CuTe2 [Imm2] by DFT (PBEsol) => volume 28.9 Å³ per atom
monoclinic GaRh3S6 [#4] by hybrid DFT (HSE06) => volume 15.9 Å³ per atom
monoclinic CsSi8H [#11] by HSEsol => volume 20.9 Å³ per atom
orthorhombic ZnSiN2 by DFT (r2SCAN) => volume 10.3 Å³ per atom
Fe2Ni [Immm] by DFT (r2SCAN) => volume 11.6 Å³ per atom
cubic ordered Sn0.5Ge0.5Te [#227] by r2SCAN+rVV10 => volume 28.9 Å³ per atom
Sr3MgIrO6 [R-3c] by DFT (r2SCAN) => volume 13.5 Å³ per atom
cubic GeS [#225] by DFT (r2SCAN) => volume 19.6 Å³ per atom [lab value: GeS (Pnma): volume 20.54 Å³/atom (diffraction)]
rhombohedral IrPd2Ag [#166] by DFT (r2SCAN) => volume 15.2 Å³ per atom
trigonal CaTm12H4O11F12 [#156] by DFT (r2SCAN) => volume 12.4 Å³ per atom
orthorhombic DyWN3 [#33] by DFT (r2SCAN) => volume 12.0 Å³ per atom
hexagonal ThNiSn [#186] by DFT (r2SCAN) => volume 23.3 Å³ per atom [lab value: ThNiSn (F-43m): volume 23.31 Å³/atom (diffraction)]
rhombohedral Na9CoGe6O18 [#161] by r2SCAN+rVV10 => volume 12.0 Å³ per atom
RaFe2As2 [I4/mmm] by DFT (r2SCAN) => volume 22.5 Å³ per atom
rhombohedral Cr3MoO6 [#146] by DFT (r2SCAN) => volume 10.1 Å³ per atom
MgZnO2 [P3m1] by hybrid DFT (HSE06) => volume 11.9 Å³ per atom